[MACE-MPA-0 (machine-learned potential)] V2MnCoSb2 (R3m, no. 160): cell volume per atom = 16.5 Å³ per atom
[WC] CdZnTe2 (R3m, no. 160): hole effective mass m_h* harmonically averaged over directions = 0.131 m_0
[GFN1-xTB (tight binding)] C2GeSi (C2/m, no. 12), pressure: 1.5 GPa: mean density of states in a window of roughly ±0.2 eV centred on E_F = 0.200 states/eV per atom
[PET-OMat-S (machine-learned potential)] PtNiGe2 (Pmn2_1, no. 31), uniaxial strain ε = -2% along [010]: cell volume per atom = 15.5 Å³ per atom
[LDA] Y2GaAl3N6 (Cm, no. 8) (remark: doubtful: it includes the strain energy of another functional's geometry): formation energy = -1.50 eV atom⁻¹
[LAK] MnRu2Si (Fm-3m, no. 225), lattice parameters set to MnFe2Si values: calculated E_g = 0.00 eV
[GGA-PBEsol] InGa3Se3S (P3m1, no. 156), +2% biaxial strain in (0001), no Poisson relaxation: hole effective mass m_h* harmonically averaged over directions = 0.168 m_0
[SevenNet-0 (machine-learned potential)] AuAg2I3 (Cmcm) (remark: doubtful: it relaxed to a cell whose proportions differ from the given one's by over 8%; without LO-TO splitting): ω_max(Γ) = 131 1/cm
[HSE03] YBiCr2O6 (R3, no. 146), +3.6% (0001) biaxial strain: maximum local spin moment = 2.959 μB
[GGA-PBE] Mn11In4Sn (P2/m, no. 10): cell volume per atom = 15.8 Å³ per atom
[optB88-vdW] SbBAs2 (P-3m1, no. 164): mean density of states in a window of roughly ±0.2 eV centred on E_F = 0.371 states/eV per atom
[GGA-PBEsol] rhombohedral LaOF (R-3m): formation energy = -3.93 eV atom⁻¹ [experimental value: formation enthalpy -1211 kJ/mol (powder, 298 K, oxide melt drop solution calorimetry)]
[mBJ] YAlN2 (P3m1, no. 156): calculated minimum direct band gap = 3.563 eV
[LDA] Ga2SeS (R3m, no. 160) (remark: without LO-TO splitting): ω_max(Γ) = 346 1/cm [experimental value: GaSe0.5S0.5 (alloy, layered hexagonal, P63/mmc): highest zone-centre phonon 340 cm⁻¹ (Raman spectroscopy)]
[r²SCAN] Zr3TiSe8 (Pmm2, no. 25): hole effective mass m_h* harmonically averaged over directions = 0.315 m_0
[GGA-PBE] PbTiO2Se (Pmm2, no. 25) (remark: doubtful: it includes the strain energy of another functional's geometry): formation energy = -1.68 eV atom⁻¹
[HSE] defect pyrochlore silver tantalate, +2.4% biaxial strain in (110), no Poisson relaxation: calculated E_g = 2.39 eV
[GGA-PBEsol] BaCuGaP2 (I-4m2), +0.5% uniaxial strain along [100]: elastic strain energy = 0.156 meV per atom
[mBJ] Ag3AsSe3 (R3c), +1.5% biaxial strain in the (0001) plane: calculated minimum direct band gap = 1.236 eV
[r²SCAN] LiFeMn2O6 (R3, no. 146): maximum local spin moment = 3.711 μB
[PBE+D3(BJ)] BP (Fm-3m): cell volume per atom = 9.7 Å³ per atom [experimental value: BP (F-43m): volume 11.77 Å³/atom (diffraction)]
[GGA-PBEsol] ScAl2As3 (P-6m2): formation energy = -0.58 eV atom⁻¹
[AM05] TaW3Mo2 (Amm2), +6.75% shear strain between [100] and [001]: mean density of states in a window of roughly ±0.2 eV centred on E_F = 0.448 states/eV per atom
[GGA-PBEsol] Cd3MgS2Se2 (Cmm2, no. 35): average electron effective mass = 0.13 m_0